Simulation summary

When Ta2W4CN5 (#8) is calculated with r2SCAN, the calculated band gap is 0.00 eV. We ran PBEsol on LiSiTaO5 (#15) and found that its calculated band gap is 3.79 eV. We ran r2SCAN on C49-TiSi2 and found that its calculated band gap is 0.00 eV. When TiSi2 (Cmcm) is measured, the band gap is 0 eV (C49, metallic, no gap). When the Ga2S3 (1 0 0) surface (#44) (5.4 Å thin film) is calculated with HSE06, the calculated band gap is 3.02 eV. Experiment gives bulk Ga2S3 (monoclinic, Cc) a band gap of 3.05 eV (single crystal, 300 K, thermoreflectance). When gamma-InSe is calculated with HSE06@PBE, the calculated band gap is 0.86 eV. As measured, it has a band gap of 1.35 eV (layered bulk crystal, polytype not specified, optical transmission). When the WGe2 (1 0 0) surface (#139) (14.9 Å thin film) is calculated with PBE, the calculated band gap is 0.00 eV. When a (110) film of CdZnTe2 (about 9 Å thick) is calculated with HSE06@PBE, the calculated band gap is 2.38 eV. When a (010) film of CoFe (t_film ≈ 8 Å, surface ∥ parent {110}_cubic, outermost Fe → Al) is calculated with PBE, the calculated band gap is 0.00 eV. We ran LDA on the Pd2GeSi (0 1 0) surface (#26) (6.3 Å thin film) and found that its calculated band gap is 0.00 eV. When Au2BrCl (#119) is calculated with GW (G₀W₀@PBEsol), the calculated band gap is 2.24 eV. We ran PBE on the Hf2TiC3 (0 0 1) surface (#71) (4.8 Å thin film) and found that its calculated band gap is 0.00 eV. When GeAsSe (Pnna) is calculated with HSE06@PBE, the calculated band gap is 2.36 eV. We ran HSE03 on Sb2STe2 (#160) (remark: doubtful: the k-points may have missed a band edge, or a crossing of bands) and found that its calculated band gap is 0.56 eV. We ran r2SCAN on Ti3Co2PtGeSi2 (Amm2) and found that its calculated band gap is 0.00 eV. When GeSi2N4 (#6) is calculated with PBEsol, the calculated band gap is 3.43 eV. We ran r2SCAN on the (11-20) surface of VSiC2 (P3m1) (7.8 Å film) (remark: doubtful: the gap is so narrow that the bands may be crossed or inverted) and found that its calculated band gap is 0.08 eV.